Task: estimate the HSE12+SOC result for a (100) slab of TaRhCoZn in I-4m2 (film thickness 6.0 Å).
Answer: calculated band gap 0.00 eV

Q: What does HISS give for Hf4ZrC2N3 in I4mm?
A: The calculated band gap is 0.00 eV.

Task: estimate the hybrid DFT (HSE06) result for a (110) slab of Sc4Rh5In in P4/mmm (film thickness 9.1 Å).
Answer: calculated band gap 0.00 eV

Task: estimate the optPBE-vdW result for the (010) surface of Nb2Te3 in P21/m (3.6 Å film) (remark: doubtful: the gap is so narrow that the bands may be crossed or inverted).
Answer: calculated band gap 0.02 eV

Task: estimate the hybrid DFT (HSE06) result for Sn3PbHgSe5 in Cm (remark: doubtful: the cells may differ in a second way, such as a distortion that only some of them made, so their differences needn't come from the stated change).
Answer: calculated band gap 0.30 eV

Q: What does HISS give for a (010) slab of Ca2PdCuAl4 in Amm2 (film thickness 8.3 Å)?
A: The calculated band gap is 0.00 eV.

Q: What does HSE12s+SOC give for a (100) slab of Cs2ZnSnTe4 in I-42m (film thickness 18.0 Å)?
A: The calculated band gap is 1.62 eV.

Q: What does r²SCAN+SOC give for a (001) slab of Zr2ZnN in Cmcm (film thickness 6.6 Å)?
A: The calculated band gap is 0.00 eV.

Task: estimate the TASK result for a sheet of KPb2C2O6F in P63/mmc (2 layers).
Answer: calculated band gap 4.46 eV
In the lab, bulk KPb2C2O6F (P63/mmc) shows a band gap of 3.9 eV (UV-vis absorption edge).

Q: What does hybrid DFT (HSE06) give for the (110) surface of Ir5InGa4 in P4/mmm (4.2 Å film)?
A: The calculated band gap is 0.00 eV.

Task: estimate the WC result for a (11-20) slab of YScCS in R3m (film thickness 8.9 Å).
Answer: calculated band gap 0.00 eV

Task: estimate the DFT (PBEsol) result for the (001) surface of Ba2VO4 in I4/mmm (13.3 Å film).
Answer: calculated band gap 0.00 eV

Q: What does DFT (PBEsol) give for a (11-20) slab of ordered Ga0.25Al0.75As0.5Sb0.5 in P3m1 (film thickness 10.4 Å)?
A: The calculated band gap is 0.98 eV.

Q: What does optPBE-vdW give for a (110) slab of PtNi5 in P4/mmm (film thickness 5.5 Å)?
A: The calculated band gap is 0.00 eV.

Task: estimate the hybrid DFT (HSE06) result for a film, in (100) orientation, of molybdenum monoboride (thickness ≈ 8 Å).
Answer: calculated band gap 0.00 eV

Q: What does HSE06+D3 give for Hf2PtSe4Te2 in Cm?
A: The calculated band gap is 0.73 eV.